formula & space group & theory & remark & formation energy [eV/atom] & experiment \\
\hline
orthorhombic VCsO₃ & Pbcm, no. 57 & BLYP & it relaxed far from the starting structure & -2.53 & - \\
cubic AuSc & Pm3̄m, no. 221 & hybrid DFT (HSE06) & - & -0.82 & formation enthalpy -152 kJ/mol \\
hexagonal Ga₃Ce₃Ge₂O₁₀S₃ & P6̄2c, no. 190 & BEEF-vdW & - & -2.13 & - \\
rhombohedral Ir₃La & R3̄m, no. 166 & HSE06, corrected for spin-orbit coupling & - & -0.58 & - \\
orthorhombic NaB₁₅ & Imma, no. 74 & revPBE & - & -0.05 & - \\
half-Heusler TiPtSn & F-43m & DFT (r2SCAN) & - & -0.95 & - \\
Ni2NbAl & Fm-3m & PBE0 & - & -0.47 & - \\
thenardite (Na2SO4) & Fddd & revPBE+D3 & - & -1.84 & formation enthalpy -2.0537 eV/atom (298.15 K) \\